We ran hybrid DFT (HSE06) on CoLaP (space group #109) (remark: without LO-TO splitting) and found that its highest optical phonon frequency at Γ is 307 cm^-1.
We ran r²SCAN-L on TaAlSn (space group Imma) and found that its V/N is 22.8 Å³ per atom.
When Pb₂Si₃C₄Ge (space group #119) (with the lattice vectors of Sn₂Si₃C₄Ge) is calculated with PBEsol+SOC, the mean density of states in a window of roughly ±0.2 eV centred on EF is 0.114 states/eV per atom.
When ScSbSe₃ (space group #11) (uniaxially strained by +2% along [100]) is calculated with DFT (LDA), the V/N is 25.2 Å³ per atom.
We ran DFT (r2SCAN) on ordered Pd₂Si₀.₇₅Ge₀.₂₅ (space group #107) and found that its mean density of states in a window of roughly ±0.4 eV centred on EF is 0.174 states/eV per atom, its largest normal-mode wavenumber at the simulation cell's Brillouin-zone center is 423.8 cm^-1 and its alloy formation enthalpy from the P4/nmm parent compounds Pd₂Si and Pd₂Ge is 2.557 meV/atom.
When Ta₄SbC₂As (space group #187) is calculated with DFT (LDA), the V/N is 14.5 Å³ per atom.
We ran vdW-DF-cx on SnHfS₄ (space group #164) ((0001) biaxial strain, ε = +0.5%) and found that its V/N is 22.2 Å³ per atom.
We ran rVV10 on ThK₂Br₆ (space group #162) (uniaxially strained by -1% along [112̄0]) (remark: without LO-TO splitting) and found that its highest optical phonon frequency at Γ is 170 cm^-1.
When InGaAlP3 (space group Pmm2) is calculated with GFN1-xTB (tight binding), the ΘD (elastic) is 351.7 K.
We ran MACE-MPA-0 (machine-learned potential) on Ga₂Ir₂Y (space group #139) and found that its formation energy per atom is -0.72 eV/atom.
We ran DFT (LDA) on Mg3Ga2O6 (space group R3m) and found that its electron effective mass is 0.29 m0.
We ran MACE-MPA-0 (machine-learned potential) on CuHf₄GeN₂ (space group #187) and found that its elastic modulus C44 is 60.33 GPa, its polycrystalline Poisson's ratio ν (Hill average) is 0.327, its polycrystalline longitudinal elastic wave velocity vl is 4.327 km s⁻¹, its transverse acoustic velocity vT in polycrystalline form is 2.192 km s⁻¹ and its ΘD (elastic) is 295.3 K.
When GaInSb₂Se₂ (space group #6) is calculated with SCAN+rVV10, the V/N is 31.3 Å³ per atom.
When ordered AlP₀.₆As₀.₄ (space group #160) is calculated with DFT-PBEsol, the hole effective mass (harmonic mean over directions) is 0.305 m0, the arithmetic mean of the Voigt and Reuss shear moduli is 43.18 GPa, the E_VRH is 109.9 GPa, the elastic modulus C11 is 146.8 GPa and the elastic modulus C12 is 52.28 GPa.
When ordered In₀.₂Ga₀.₈P (space group #160) (uniaxially strained by -2% along [0001]) is calculated with DFT (r2SCAN), the lowest optical phonon frequency at Γ (imaginary shown as negative) is 49.02 cm^-1, the orientationally averaged electronic relative permittivity εr,∞ is 9.450 and the orientationally averaged refractive index in the long-wavelength limit is 3.074.
We ran r²SCAN+SOC on Ta3Ru (space group Fm-3m) and found that its formation energy per atom is -0.24 eV/atom.
We ran DD-r²SCANH on Sn₂HfGeO₈ (space group #10) and found that its calculated minimum direct energy gap is 4.395 eV.
We ran Stillinger-Weber (force field) on ordered Cd₀.₂₅Hg₀.₇₅Te (space group #38) and found that its V/N is 33.8 Å³ per atom.
We ran DFT (r2SCAN) on Zn₃MgS₃Se (space group #160) (remark: doubtful) and found that its lattice thermal conductivity (κxx + κyy + κzz)/3 at 300 K is 14.26 W/mK, its κL (⊥ c, 300 K) is 14.15 W/mK and its average lattice thermal conductivity of the isotopically pure crystal at 300 K is 14.84 W/mK.
We ran mBJ on ordered In₀.₅Ga₀.₅N (space group #160) ((0001)-plane biaxial strain: +2%, cell clamped out of plane) and found that its calculated minimum direct energy gap is 1.147 eV. In experiments on In0.5Ga0.5N (alloy, wurtzite, P63mc), the band gap is 1.75 eV (film, 295 K, optical absorption).
When C15 TaV2 (space group Fd-3m) is calculated with DFT (r2SCAN), the polycrystalline Poisson's ratio ν (Hill average) is 0.423, the polycrystalline longitudinal elastic wave velocity vl is 4.916 km s⁻¹, the transverse acoustic velocity vT in polycrystalline form is 1.798 km s⁻¹ and the ΘD (elastic) is 246.7 K. As measured, it has a Poisson's ratio of 0.375 (300 K, resonant ultrasound spectroscopy) and a Debye temperature of 295 K (polycrystal, from elastic constants, resonant ultrasound spectroscopy).
We ran DFT-PBEsol on RhMnFe₂La₂Si₄ (space group #21) and found that its crystallographic density Dx is 6.743 g cm⁻³, its mean nearest-neighbour distance is 2.456 Å, its length of lattice vector a is 5.721 Å, its length of lattice vector b is 9.910 Å, its unit-cell parameter c is 5.732 Å and its average distance d_avg from Rh to the 4 nearest atoms is 2.350 Å.
When GaV₄AgC₂ (space group #187) is calculated with PET-OMAD-S (machine-learned potential), the V/N is 11.9 Å³ per atom.
When NbAu₃Se₂Te₂ (space group #35) is calculated with DFT-PBEsol (remark: doubtful), the orientationally averaged electronic relative permittivity εr,∞ is 10.14 and the orientationally averaged refractive index in the long-wavelength limit is 3.184.
We ran DFT (r2SCAN) on Zn₄SnS₅ (space group #44) and found that its lowest optical phonon frequency at Γ (imaginary shown as negative) is 27.79 cm^-1.
When YSm₂Mg (space group #99) is calculated with HISS, the total magnetic moment per atom is 3.66 μB per atom.
When AlWNb₂C₂ (space group #186) is calculated with DFT (LDA), the calculated band gap is 0.00 eV.
We ran DFT-PBEsol on IrCsS₂ (space group #164) and found that its elastic modulus C13 is 38.95 GPa, its elastic modulus C33 is 126.8 GPa, its elastic modulus C44 is 31.73 GPa, its polycrystalline Poisson's ratio ν (Hill average) is 0.270, its polycrystalline longitudinal elastic wave velocity vl is 4.273 km s⁻¹ and its transverse acoustic velocity vT in polycrystalline form is 2.397 km s⁻¹.
When CaMgVI6 (space group P312) (-1% biaxial strain in the (0001) plane) is calculated with HSE06+D3, the total magnetic moment per atom is 0.33 μB per atom.
When wurtzite aluminum arsenide (space group #186) is calculated with WC, the formation energy per atom is -0.45 eV/atom. Experiment gives AlAs (cubic, F-43m) a formation enthalpy of -116.3 kJ/mol (298 K).
We ran DFT-PBEsol on CsTlIn2Cl4 (space group P2/m) and found that its ΘD (elastic) is 126.1 K.
When ZnAlV₆ (space group #200) is calculated with WC, the mean density of states in a window of roughly ±0.2 eV centred on EF is 1.865 states/eV per atom.